Simulation summary

With PBEsol, we obtain for MnAu$_5$Sb [#123] a V/N of 19 A^3/atom.
With MS1, we obtain for Be$_2$Ag$_4$SiGeTe$_8$ [#38] a V/N of 28 A^3/atom.
Calculations on PbNb$_6$Se$_{16}$ [#38] with PBEsol yield a V/N of 25 A^3/atom.
With r2SCAN, we obtain for In$_3$Ga$_2$P$_2$As$_3$ [#44] a V/N of 25 A^3/atom.
With PBEsol, we obtain for HgCdSSe [P3m1] a V/N of 27 A^3/atom.
Calculations on Cu2Sb-type MnAlGe [P4/nmm] (+0.5% uniaxial strain along [100]) with PET-OMat-S (machine-learned potential) yield a V/N of 15 A^3/atom. Experiment gives unstrained MnAlGe (P4/nmm) a volume of 15.15 Å³/atom (diffraction).
Calculations on Bi$_5$GeS$_4$ [#87] with revTPSS yield a V/N of 26 A^3/atom.
Calculations on CsCrTe$_2$ [#160] (at 2 gigapascals) with MACE-MPA-0 (machine-learned potential) yield a V/N of 32 A^3/atom.